Computed values

Compound  Symmetry  System  Theory  Remark  Result  measured
Tl6WO12  R-3, no. 148  -  GW (G0W0@r²SCAN)  -  calculated smallest direct gap 1.057 eV  -
Ti5FeZn4  P4/mmm, no. 123  -  SevenNet-l3i5 (machine-learned potential)  doubtful: it relaxed to a cell whose proportions differ from the given one's by over 8%  elastic constant C44 62.94 GPa; Poisson's ratio (Hill average) 0.368; longitudinal speed of sound in a polycrystal 5.236 km/s; transverse speed of sound in a polycrystal 2.394 km/s; elastic Debye temperature 324.7 K  -
Mg3RuPd2Pb3  P-62m, no. 189  -  PET-OMAD-S (machine-learned potential)  without LO-TO splitting  top optical phonon 223 cm⁻¹  -
Te2SeSO8  Cm, no. 8  -0.8% uniaxial strain parallel to [100]  HSE06  -  longest distance from O to its first shell of neighbours 2.041 Å; mean transverse strain 0.069 %  -
Mg5ZnS2Te4  Cm, no. 8  -  r2SCAN  -  volume 29 Å³ per atom  -
ordered RbTe0.75Se0.25  Pm, no. 6  -  r2SCAN  -  hole mass (harmonic mean over directions) 0.679 m_e; median energy of the optical transitions 5.082 eV  -
Zr8OsRu  P-1, no. 2  +0.8% uniaxial strain parallel to [001]  PET-OMat-S (machine-learned potential)  -  volume 21 Å³ per atom  -
LaCoO3  R-3c  +0.5% biaxial strain in the (0001) plane  PET-OMat-S (machine-learned potential)  -  volume 12 Å³ per atom  unstrained LaCoO3 (Pm-3m): volume = 11.15 Å³/atom (diffraction)